Computed values

r²SCAN predicts that Zr2GaB (space group R-3m) (-1% biaxial strain in the (11-20) plane) has a lattice constant c of 20.16 Å, a density of 6.246 g/cm³, a mean distance to the nearest neighbour of 2.500 Å, a shortest distance from Zr to its first shell of neighbours of 2.385 Å, a longest distance from Zr to its first shell of neighbours of 2.409 Å and a strain normal to the (11-20) plane of 0.685 %.
PET-OMat-S (machine-learned potential) predicts that Ti3Fe4Ga (space group P4/mmm) has a volume of 13 Å³ per atom.
HSE06 predicts that K2HgSiTe4 (space group I-42m) (uniaxial strain ε = +1.5% along [001]) has an electron effective mass of 0.36 electron masses.
HSE06 gives Rh5PtNi4 (space group P3m1) (uniaxial strain ε = -3.6% along [0001]) a calculated band gap of 0.0 eV.
PET-OMAD-S+D3(BJ) (machine-learned potential) gives MgCd3Zn2Se6 (space group P3m1) (remark: without LO-TO splitting) a highest zone-center phonon of 319 cm⁻¹.
MS2 gives HfGeS4 (space group I41/a) a calculated band gap of 0.5 eV.
HSE06 predicts that La2PdAs2 (space group P63/mmc) has a calculated band gap of 0.0 eV.
In experiments on TiRu (Pm-3m), the formation enthalpy is -154 kJ/mol (calorimetry). MACE-MPA-0 (machine-learned potential) gives CsCl-type TiRu a formation energy of -0.8 eV per atom.
PET-OMat-S (machine-learned potential) predicts that Ba4Ir4Ga2SiGe (space group I4mm) has a shear modulus (Hill average) of 33.12 GPa, a Young's modulus (Hill average) of 80.98 GPa, an elastic constant C11 of 120.7 GPa, an elastic constant C12 of 30.66 GPa, an elastic constant C13 of 25.51 GPa and an elastic constant C33 of 59.38 GPa.
r2SCAN+D3(BJ) predicts that Ga2Se3S2 (space group Cm) has a volume of 23 Å³ per atom.
optB88-vdW gives RhLi7 (space group Fm-3m) ([001]–[110] shear strain: +2.25%) a density of states within about 0.2 eV of the Fermi level of 0.392 states/eV per atom, an energy relative to the unstrained cell of 0.627 meV/atom and a shear stress of 0.560 GPa.
r2SCAN0 gives BeMg3Se2Te2 (space group Pmm2) a calculated smallest direct gap of 3.846 eV.
PET-OMat-S+D3(BJ) (machine-learned potential) predicts that ZrSn2PtSe8 (space group P2/m) (remark: without LO-TO splitting) has a highest zone-center phonon of 233 cm⁻¹.
r²SCAN gives Ti5Al2C3 MAX phase ((11-20)-plane biaxial strain: +1%) a volume of 13 Å³ per atom.
rSCAN predicts that wurtzite aluminum arsenide (uniaxial strain ε = +2% along [0001]) has a hole mass (harmonic mean over directions) of 0.312 m_e, an energy relative to the unstrained cell of 4.150 meV/atom and a uniaxial stress, positive in tension of 2.913 GPa.
r²SCAN predicts that Cd2SSe (space group Cccm) has a calculated band gap of 0.2 eV.